DFT results

Task: estimate the LAK result for BaSrTiRuO6 (P4mm) (remark: doubtful).
Answer: spin polarisation of the electronic states near the Fermi level -92.64 % and maximum atom-resolved spin moment 1.382 Bohr magnetons

Q: What does PW91 give for rutile CrO2 (P42/mnm) (started as rutile) (remark: doubtful: it includes the strain energy of another functional's geometry)?
A: The E_f is -2.01 eV/atom.
When it is measured, the formation enthalpy is -590 kJ/mol (298 K).

Task: estimate the DFT-r2SCAN result for BGaAl2Sb4 (Cm) (remark: doubtful: the gap is so narrow that the bands may be inverted).
Answer: harmonic mean of the directional hole effective masses 0.132 m0

Task: estimate the PET-OMat-S (machine-learned potential) result for cubic perovskite BaNbO3 (Pm-3m).
Answer: polycrystalline shear modulus in the Voigt-Reuss-Hill approximation 84.03 GPa, modulus of elasticity (Hill average) 214.6 GPa, stiffness matrix element C11 301.1 GPa, stiffness matrix element C12 89.63 GPa, stiffness matrix element C44 72.04 GPa and VRH Poisson's ratio 0.277

Q: What does DFT-PBEsol give for rorisite (CaFCl)?
A: The calculated min. direct gap is 5.508 eV.

Q: What does DFT-PBE give for ordered Hf0.5Zr0.5O2 (Pc) (+2.4% uniaxial strain along [010])?
A: The calculated energy band gap is 4.06 eV.

Q: What does r2SCAN+rVV10 give for rock-salt CsF (Fm-3m) (at 3 GPa)?
A: The cell volume per atom is 24.3 Å³ per atom.
Experiment gives CsF (Fm-3m) at ambient pressure a volume of 27.11 Å³/atom (diffraction).

Task: estimate the r2SCAN+rVV10 result for VOCl (Pmmn).
Answer: net spin moment 0.67 μ_B/atom

Task: estimate the DFT (LDA) result for ordered In0.4Al0.6N (R-3m).
Answer: calculated min. direct gap 2.111 eV

Q: What does DFT-PBE give for InGaZnO4 (R3m) (+1.5% uniaxial strain along [1-100], other dimensions held)?
A: The calculated energy band gap is 1.02 eV.
Measurements on unstrained InGaZnO4 (R-3m) find a band gap of 3.5 eV (single crystal).

Task: estimate the DFT-PBE result for Ta6CN2 (P312) (+2.4% uniaxial strain along [0001], other dimensions held).
Answer: mean density of states in a window of roughly ±0.2 eV centred on EF 0.298 states/eV per atom

Task: estimate the DFT (LDA) result for 4H-SnS2.
Answer: cell volume per atom 21.5 Å³ per atom